Computed values

formula & space group & case & method & remark & ε(0) & observed \\
\hline
Sc3BiO6 & R3 & - & GGA-PBEsol & - & 28.1 & - \\
MgZn3O4 & I-42m & - & GGA-PBEsol & doubtful & 8.6 & - \\
disilicon dinitride oxide & Cmc2_1, No. 36 & under uniaxial strain of +2.4% in the [010] direction & GGA-PBE & - & 6.3 & unstrained Si2N2O (orthorhombic, Cmc21): static permittivity 6.1 (ceramic, sintered with Li2O additive) \\
CdMg3O4 & Pm-3m, No. 221 & - & GGA-PBEsol & - & 18.1 & - \\
PtTiSi & F-43m, No. 216 & - & GGA-PBEsol & - & 23.0 & - \\
GeSi4C5 & I-4, No. 82 & - & r2SCAN meta-GGA & - & 10.0 & - \\
rutile titanium dioxide & - & - & GGA-PBEsol & - & 443.5 & static permittivity 173 (rutile, single crystal, along the principal crystal axis) \\
SnSiO4 & Cmmm, No. 65 & +1.5% equibiaxial strain in (010), other strain components zero & GGA-PBEsol & - & 13.8 & - \\
zinc telluride & - & biaxial ε_∥ = +2%, (001) plane & GGA-PBEsol & doubtful & 11.7 & unstrained ZnTe (F-43m): static permittivity 10.1 \\
MgTiO3 & P4mm & - & GGA-PBE & - & 12.1 & MgTiO3 (R-3): static permittivity 16 (ceramic, at 1 MHz) \\
NaCl-type strontium selenide & - & - & GGA-PBEsol & - & 11.4 & static permittivity 8.5 \\
rock-salt lithium iodide & - & biaxial ε_∥ = -3%, (001) plane & GGA-PBEsol & - & 14.8 & unstrained LiI (Fm-3m): static permittivity 16.85 \\